Computed values

Compound	Space group	Theory	Result	lab value
V4O5F7	P1	r²SCAN+U shifted to the HSE06 gap	zero-frequency electronic refractive index 1.92; ε_inf 3.68; index of refraction at 589 nm 2.01; optical anisotropy Δn in the long-wavelength limit 0.492; Δn at 589 nm 0.551; ν_d 9.4	-
Ca3GaP3	Pnma	r2SCAN meta-GGA	modulus of rigidity (G) 35.6 GPa; Young's modulus 87.7 GPa; Poisson's ratio ν 0.23; density ρ 2.95 g/cm³; B 53.8 GPa; universal anisotropy 0.16	-
Hf2N2S	P-3m1	r2SCAN meta-GGA	Hf 5d orbital occupancy per atom 2.0; mean energy of the filled hafnium 5d states measured from the valence band edge -3.93 eV; N 2p orbital occupancy per atom 4.1; mean energy of the filled nitrogen 2p states measured from the valence band edge -3.37 eV; S 3p orbital occupancy per atom 4.8; mean energy of the filled sulfur 3p states measured from the valence band edge -3.16 eV	-
AlCrS3	Pnma	r2SCAN meta-GGA	largest sphere-integrated spin magnetic moment 2.78 μB; average spin splitting in the highest 1 eV of occupied states 0.013 eV; mean spin-splitting energy over the first 1 eV of the unoccupied bands 0.010 eV; energy of the most stable non-altermagnetic spin configuration with respect to the most stable altermagnetic one 0.4 meV per magnetic atom	-
K3Na3PbI8	R-3m	r²SCAN+rVV10	average net Bader charge per K atom 0.82 e; average net Bader charge per Na atom 0.87 e; average net Bader charge per Pb atom 1.00 e; average net Bader charge per I atom -0.76 e	-
Ca2LaFe3O8	Pmc21	r²SCAN+U	atomic volume 12.3 A^3/atom	-
Pr7BBr12	R-3	r²SCAN+rVV10	atomic volume 32.3 A^3/atom	-
C21H14BrClN2	P-1	r²SCAN+rVV10 shifted to the HSE06 gap	zero-frequency electronic refractive index 1.88; ε_inf 3.52; index of refraction at 589 nm 1.95; optical anisotropy Δn in the long-wavelength limit 0.416; Δn at 589 nm 0.490; ν_d 17	-
SrIrCu2	R-3m	r2SCAN meta-GGA	electric field gradient V_zz at Sr -8.70 ×10²¹ V/m²; Sr quadrupolar asymmetry parameter η_Q 0.00; Sr NQCC (absolute value) 64.2 MHz; maximum strontium nuclear quadrupole resonance (NQR) frequency 10.7 MHz; electric field gradient V_zz at Cu 3.74 ×10²¹ V/m²; Cu quadrupolar asymmetry parameter η_Q 0.00	-
ordered Hf0.25Zr0.75	Pmm2	r2SCAN meta-GGA	free-carrier plasma energy without interband screening 3.91 eV; lowest plasmon energy 8.07 eV; plasmonic quality factor −ε_1/ε_2 at 633 nm 0.11; solar absorptance α_s (opaque) 38 %; visible transmittance T_vis at a film thickness of 10 nm 15 %; width of the photon-energy range with hyperbolic dispersion 0.00 eV	-
LiWF6	P-1	r²SCAN+U	mean combined spin moment of each W atom and the polarization it induces 1 μB	-
Cu2O(SO4) (copper(II) oxysulfate)	Pnnm	r2SCAN meta-GGA	magnetization M 0.00 Bohr magnetons per atom	CuS0.5O2.5 (alloy, C2/m): saturation moment per atom = 0.0575 μB (along b, 1.5 K, neutron diffraction)
LaAsS	Pnma	r2SCAN meta-GGA	average QTAIM atomic volume of La 20.5 Å3; average QTAIM atomic volume of As 24.9 Å3; average QTAIM atomic volume of S 26.7 Å3	-
Ag4Au3	C2/m	r2SCAN meta-GGA	atomic volume 17.8 A^3/atom	-
Tm3Cu4Sn4	Immm	r2SCAN meta-GGA	perceptual lightness L* 75; colour parameter a* 0.00; CIELAB yellow-blue coordinate b* -3; metric chroma C*_ab 3	-
Na2CuZnF6	P21/c	r²SCAN+U	electric field gradient V_zz at Na -0.60 ×10²¹ V/m²; Na quadrupolar asymmetry parameter η_Q 0.09; Na NQCC (absolute value) 1.51 MHz; maximum sodium nuclear quadrupole resonance (NQR) frequency 0.756 MHz; electric field gradient V_zz at Cu 28.9 ×10²¹ V/m²; Cu quadrupolar asymmetry parameter η_Q 0.24	-